Formula	Symmetry	System	experiment	Functional	Remark	Result
ordered W0.5Mo0.5S1.75Se0.25	P3m1, #156	-	-	GFN1-xTB (tight binding)	doubtful: it relaxed to a cell whose proportions differ from the given one's by over 8%	theoretical band gap 0.59 eV
Fe2AlF9	P-3m1	-	-	PBE+U	-	net spin moment 0.00 μB per atom
ordered Nb0.5Ta0.5Si2	Amm2, #38	-	-	SevenNet-l3i5 (machine-learned potential)	-	cell volume per atom 15.2 Å³/atom
ordered GaSe0.5S0.5	P-6m2, #187	-	-	r²SCAN	doubtful: it includes the strain energy of another functional's geometry	heat of formation -0.73 eV atom⁻¹
O2PtS2Sr2	Imm2, #44	at 6 GPa	-	GGA-PBE	-	length of lattice vector a 4.028 Å; unit-cell edge length b 4.511 Å; unit cell dimension c 13.89 Å; D_calc 6.139 g/cm3; mean nearest-neighbour (NN) spacing 2.249 Å; shortest O–neighbor distance in the first coordination shell 2.025 Å
AuC2CsN2	R-3, #148	-	-	SevenNet-0 (machine-learned potential)	-	c44 3.33 GPa; VRH Poisson's ratio 0.331; longitudinal wave velocity of the polycrystalline aggregate 2.298 km/s; polycrystalline shear wave velocity 1.156 km/s; elastic Debye temperature θD 122.2 K
CuMgO2	P4/mmm, #123	-	-	GGA-PBE	-	near-Fermi-level density of states (DOS, window half-width ≈ 0.4 eV) 0.362 states/eV per atom
Br3Cd2Cs2F3	R-3m, #166	-	-	SevenNet-0 (machine-learned potential)	-	bulk modulus B0 35 GPa
indium nitride	-	-	band gap = 0.69 eV (wurtzite, 298 K)	B3LYP	-	theoretical smallest direct gap 0.973 eV
rock-salt potassium hydride	-	-	bulk modulus = 15.6 GPa (powder, high-pressure X-ray diffraction)	PET-OMAD-S (machine-learned potential)	-	bulk modulus B0 14 GPa
Al4Cu2IrNi	Pmm2, #25	on the lattice of IrPt2NiAl4	-	GGA-PBEsol	-	mean nearest-neighbour (NN) spacing 2.561 Å; average distance from the Cu site to its 14 nearest neighbors 2.775 Å
ordered SnS0.125Se0.5Te0.375	Pm, #6	-	-	DFT-LDA	-	directional harmonic mean hole mass ⟨1/mh*⟩⁻¹ 0.357 m_e
Eu5Nb4O15	P-3m1, #164	-	-	PBE+U	-	length of lattice vector a 5.732 Å; unit cell dimension c 11.66 Å
AlNiRu2	Fm-3m, #225	at 2 GPa	-	GGA-PBEsol	-	near-Fermi-level density of states (DOS, window half-width ≈ 0.2 eV) 1.117 states/eV per atom; Fermi-surface average of vF 2.792 10⁵ m/s
TaNbN2	P4/mmm	-	-	GGA-PBEsol	-	heat of formation -1.15 eV atom⁻¹
La2O6PbSn	R-3, #148	-	-	HSEsol	-	theoretical band gap 3.35 eV
N3Nb2Ti	P2/m, #10	-	-	PET-OMat-S (machine-learned potential)	-	cell volume per atom 10.6 Å³/atom
MgZnSc4O8	F-43m	-	-	SevenNet-0+D3(BJ) (machine-learned potential)	-	heat of formation -3.20 eV atom⁻¹
ordered MoS0.25Se0.25Te1.5	Pm, #6	+0.5% uniaxial strain along [010]	-	PBE+D3(BJ)	-	directional harmonic mean hole mass ⟨1/mh*⟩⁻¹ 1.286 m_e; strain energy 0.220 meV atom⁻¹; stress along the uniaxial loading direction (positive for tension) 0.691 GPa
AgLu	Pm-3m, #221	-	-	SCAN	-	near-Fermi-level density of states (DOS, window half-width ≈ 0.2 eV) 0.521 states/eV per atom; Fermi-surface average of vF 6.957 10⁵ m/s
CuPt-ordered InP0.5As0.5	R3m, #160	-1% uniaxial strain along [0001]	-	GGA-PBE	without LO-TO splitting	ω_max(Γ) 294 cm-1
La2O6ScY	P21/c, #14	-	-	MACE-MPA-0 (machine-learned potential)	-	wavenumber of the lowest-lying optical phonon at the Brillouin zone centre (negative if imaginary) 81.60 cm-1
CGe4Si5	R3m, #160	+1% biaxial strain in the (0001) plane	-	r2SCAN+SOC	-	near-Fermi-level density of states (DOS, window half-width ≈ 0.2 eV) 0.058 states/eV per atom
SiSn	R3m	-	-	revTPSS	doubtful: it includes the strain energy of another functional's geometry	heat of formation 0.19 eV atom⁻¹